Compound  Symmetry  System  Functional  Result  experiment
Pd  -  at 6 GPa  PET-OMAD-S (machine-learned potential)  mean atomic volume 14.1 Å³ per atom  Pd (Fm-3m) at ambient pressure: volume = 14.71 Å³/atom (diffraction)
AgCl  P63mc  -  GGA-PBEsol  minimum optical phonon frequency ω_min at the Γ point (imaginary modes negative) 11.27 cm^-1  -
AgAl  I4_1/amd, #141  -  GGA-PBE  in-plane ρ0 × λ (⊥ c) 7.998 10⁻¹⁶ Ω m²; product of resistivity and electron mean free path along the c direction 9.130 10⁻¹⁶ Ω m²  -
Ti3NbC4  Pm-3m  -  GGA-PBEsol  vL (polycrystal) 9.773 km s⁻¹; transverse wave speed cT in a polycrystalline solid 5.917 km s⁻¹; θD from the mean sound velocity 897.5 K  -
TcSi  P2_13, #198  -  GGA-PBEsol  mean atomic volume 13.2 Å³ per atom  -
Ca2PI  R-3m  at 8 GPa  r2SCAN+D4  calculated minimum direct band gap 1.804 eV  -
NbRuPtAl  P4mm  -  GGA-PBEsol  K0 227 GPa  -
zinc-blende SnGe  -  +1.6% biaxial strain in the (001) plane  MACE-MPA-0 (machine-learned potential)  strain-induced change in total energy 2.527 meV/atom; average in-plane normal stress (+ tensile, − compressive) 0.867 GPa  -